Simulation summary

Crystal  Space group  Case  Functional  Result  measured
Lu4O9Sr2Zn  C2/m  -  r2SCAN meta-GGA  energy of formation -3.34 eV per atom  -
Ba2TeSe3  P1  -  r²SCAN+rVV10  density 5.07 g/cm³; cohesive energy 4.07 eV/atom  -
BeHf5Te2  I4/mcm  non-spin-polarized  r²SCAN+rVV10  density 12.19 g/cm³; cohesive energy 5.74 eV/atom; states at Fermi level 0.466 per eV per atom  -
Au4Zn  I4/m  -  DFT (PBE)  net moment 0.00 μB per atom  -
AsFeNiO5  P-1  -  r²SCAN+U  net moment 0.12 μB per atom  -
Pb3Bi  Pm-3m  -  r2SCAN meta-GGA  volume 31.7 Å³ per atom  -
LiYZrO4  Pbcm  -  HSE06 hybrid DFT  calculated least direct gap 5.12 eV  -
Br2OV  Imm2  -  r²SCAN+U+rVV10 fit to orders  magnon bandwidth by the fit to orders 25 meV; Curie-Weiss temperature by the fit to orders 30 K; spin-wave stiffness by the fit to orders 26 meV Å²  -
Na2Li5Ca4Bi5  I-4  -  r2SCAN meta-GGA  volume 29.8 Å³ per atom  -
sulvanite-type Cu3S4Ta  -  -  HSE06 hybrid DFT  calculated band gap 2.93 eV  optical gap = 2.7 eV (at an unstated temperature, by optical absorption)
BeN2Si  Cm  -  HSE06 hybrid DFT  calculated least direct gap 5.49 eV; density 3.27 g/cm³  BeN2Si (wurtzite, P63mc): density = 3.24 g/cm³ (X-ray density)
Co2Ni3Zn5  Cmmm  -  r2SCAN meta-GGA  net moment 0.00 μB per atom  -